[PBEsol] LaTaGe (P4/nmm): calculated band gap = 0.0 eV
[PBEsol+SOC] gamma-TeO2 (P212121), Br substituting for O (next to 1 Te), 1 in 16: net spin moment of the cell = 0.989 μB, largest spin moment on one atom = 0.344 μB, largest orbital moment on one atom, in size = 0.011 μB
[MACE-MPA-0 (machine-learned potential)] Cu2O (Cmcm, No. 63): volume = 14 Å³ per atom [experiment: Cu2O (Pn-3m): volume 12.97 Å³/atom (diffraction)]
[PBEsol] ScZr4In (Cmmm, No. 65), (010) face, 14.1 Å film: density of states within about 0.2 eV of the Fermi level = 1.478 states/eV per atom
[DD-RSH-CAM] CsC2N2I3 (Pmmn, No. 59): calculated widest gap near the Fermi level = 5.741 eV, calculated gap between filled and empty levels = 5.741 eV
[BLYP] Sc4CSe2S (I-4m2, No. 119) (remark: doubtful: it includes the strain energy of another functional's geometry): energy of formation = -1.4 eV per atom
[r2SCAN-L] mitrofanovite Pt3Te4 (R-3m), N substituting for Te (site 2 of 2), 1 in 16: density of states within about 0.4 eV of the Fermi level = 0.377 states/eV per atom
[SevenNet-l3i5 (machine-learned potential)] IrO2 (Pa-3), P substituting for O, 1 in 16: substitution energy = 1.9 eV
[r²SCAN] Pt5Ni3Cu8 (C2/m, No. 12), gold dopant on a platinum site (AuPt) (site 1 of 3), 1 in 15: density of states within about 0.4 eV of the Fermi level = 0.693 states/eV per atom
[LDA] TaAu5 (Amm2, No. 38): density of states within about 0.2 eV of the Fermi level = 0.435 states/eV per atom
[HSE06] SrScP, thin (100)-oriented layer, about 10 Å thick (on the ordered crystal's own axes), with Zr for the outermost Sc: work function = 3.4 eV
[r²SCAN] D022 TaAl3, zirconium dopant on a tantalum site (ZrTa), 11.1% Zr: density of states within about 0.4 eV of the Fermi level = 0.185 states/eV per atom
[PBEsol] LaYCu2Si2 (P-3m1): volume = 19 Å³ per atom
[PBEsol] PtPd6Ag (P4/mmm), Cu substituting for Pt, 1 in 4: substitution energy = -0.2 eV
[LDA] Cs2MoBr6 (Fm-3m, No. 225): density of states within about 0.4 eV of the Fermi level = 0.433 states/eV per atom, spin polarisation near the Fermi level = 96.67 %, largest spin moment on one atom = 1.688 μB
[r²SCAN] MgAg5Zn (P4/mmm, No. 123): density of states within about 0.4 eV of the Fermi level = 0.297 states/eV per atom